## ordered CdS0.4Se0.4Te0.2 (R3m, rhombohedral)
PET-OMat-S+D3(BJ) (machine-learned potential) results
Hill shear modulus: 13.37 GPa
Hill-averaged Young's modulus: 36.82 GPa
elastic modulus C11: 69.11 GPa
elastic modulus C12: 41.66 GPa
elastic modulus C13: 36.98 GPa
elastic modulus C33: 80.16 GPa

## Sn (Pm-3m)
CHGNet 0.3.0 (machine-learned potential) results
V/N: 31 Å³ per atom
observed: Sn (I41/amd): volume = 27.06 Å³/atom (298 K, diffraction)

## ordered Sc0.25Ga0.25Al0.5N (Cm, monoclinic), under 5 GPa pressure
DFT (PBE) results
V/N: 12 Å³ per atom

## Na11Li3Co2O9 (P3, trigonal)
PBE+U results
heat of formation: -1.5 eV atom⁻¹

## HfSnS2Se2, ultrathin sheet, -1.5% in-plane uniaxial strain perpendicular to the shortest lattice vector
PBE+SOC results
remark: doubtful
work function Φ: 5.8 eV

## In2SeS (P-6m2)
MACE-MPA-0+D3(BJ) (machine-learned potential) results
heat of formation: -0.6 eV atom⁻¹

## ordered Hf0.5Zr0.5O2 (P-4m2, tetragonal), +1.2% uniaxial strain parallel to [001]
DFT (PBEsol) results
mean lateral strain ε_lat: -0.128 %

## TiP (P6_3/mmc, hexagonal)
TPSS results
remark: doubtful: the average over energy may be far from the value at the Fermi level itself, and can even change the other way
near-Fermi-level density of states (DOS, window half-width ≈ 0.2 eV): 0.351 states/eV per atom

## SiCO4 (P2), -2.4% biaxial strain in the (010) plane
HSE06@PBE results
calculated min. direct gap: 8.824 eV

## Ag2MnFeO3 (P212121)
PBE+U results
calculated gap between occupied and unoccupied bands at the sampled k-points (may overestimate the band gap, reported as 0 below 0.1 eV): 0.67 eV

## hexagonal Laves phase NbFe2, (0001)-plane biaxial strain: -4.5%
TPSS results
remark: doubtful
calculated electronic band gap: 0.0 eV

## L11 PtCu, (0001)-plane biaxial strain: +1%
DFT (PBE) results
near-Fermi-level density of states (DOS, window half-width ≈ 0.2 eV): 0.458 states/eV per atom
average Fermi velocity: 6.918 10⁵ m/s
mean biaxial stress (tension positive): 3.317 GPa

## ordered In0.8Al0.2P0.2As0.8 (Cm, monoclinic), (010)-plane biaxial strain: -2%
PET-OMAD-S (machine-learned potential) results
V/N: 26 Å³ per atom

## CsV3O8 (P2_1/m, monoclinic)
PBE+U results
lattice parameter a: 5.147 Å
lattice parameter b: 8.763 Å
unit-cell parameter c: 8.513 Å
β angle of the conventional unit cell: 97.80 degrees

## SnSe (Pnma, orthorhombic), with the lattice vectors of SnS
rVV10 results
average nearest-neighbour interatomic distance: 2.786 Å
Se-site bond length averaged over the 3 nearest neighbours: 2.801 Å

## fluorite-type PtAl2 (Fm-3m)
revPBE+SOC results
calculated electronic band gap: 0.0 eV
observed: band gap = 0 eV (a metal, no gap)

## SiTe2 (Ibam, orthorhombic)
PBE+D3(BJ) results
density: 4.912 g/cm³
average nearest-neighbour interatomic distance: 2.540 Å
lattice parameter a: 6.578 Å
lattice parameter b: 9.170 Å
unit-cell parameter c: 6.350 Å
Te-site bond length averaged over the 2 nearest neighbours: 2.540 Å
observed: SiTe2 (phase not stated): density = 4.39 g/cm³

## SnWO5 (Pmn2_1, orthorhombic)
HSE06@PBE results
calculated min. direct gap: 3.035 eV

## PtS2 (P-3m1, trigonal)
PBE+D3(BJ) results
calculated electronic band gap: 0.0 eV
observed: band gap = 0.95 eV (layer-type structure)

## Si2CGe (P-4m2, tetragonal), (001)-plane biaxial strain: -2%
GFN1-xTB (tight binding) results
lowest q = 0 optical phonon frequency ν_opt (minus sign if imaginary): 153.0 1/cm

## BiCl3 (C2/m), on the lattice of BiBr3
PBE+D3(BJ) results
average nearest-neighbour interatomic distance: 2.753 Å
Cl-site bond length averaged over the 2 nearest neighbours: 2.753 Å

## LaIrGe3 (I4mm, tetragonal), (001)-plane biaxial strain: +2%
r2SCAN+rVV10 results
near-Fermi-level density of states (DOS, window half-width ≈ 0.2 eV): 0.316 states/eV per atom

## TlGa2P3 (I-4m2, tetragonal)
DFT-LDA results
compression modulus: 78 GPa

## WMoTe4 (P-6m2)
rev-vdW-DF2 results
elastic modulus C33: 46.80 GPa
elastic modulus C44: 20.85 GPa
Poisson's ratio νH in the Hill approximation: 0.185

## orthorhombic SrCuO2
r2SCAN meta-GGA results
near-Fermi-level density of states (DOS, window half-width ≈ 0.2 eV): 0.173 states/eV per atom

## TaMoRu3Co3 (P4mm, tetragonal)
r2SCAN meta-GGA results
near-Fermi-level density of states (DOS, window half-width ≈ 0.2 eV): 0.777 states/eV per atom

## PtAg3 (Cmmm, orthorhombic)
r2SCAN meta-GGA results
remark: doubtful: it includes the strain energy of another functional's geometry
heat of formation: 0.0 eV atom⁻¹

## VHI (P6_3/mmc, hexagonal)
DFT (PBEsol) results
magnetization M: 1.0 Bohr magnetons per atom

## C, ultrathin sheet, +1% in-plane uniaxial strain perpendicular to the shortest lattice vector
revPBE results
work function Φ: 4.2 eV

## ordered InAs0.625Sb0.375 (Pm, monoclinic)
DFT (PBE) results
V/N: 32 Å³ per atom

## SnO2 (Fd-3m, cubic)
DFT (PBEsol) results
remark: without LO-TO splitting
highest-frequency Γ mode without LO–TO splitting: 953 1/cm
observed: SnO2 (rutile, P42/mnm): highest zone-centre phonon = 782 cm⁻¹ (single crystal, B2g, Raman active)

## Ca2PbCl6 (P-3m1, trigonal)
DFT (PBEsol) results
electron band mass: 0.84 mₑ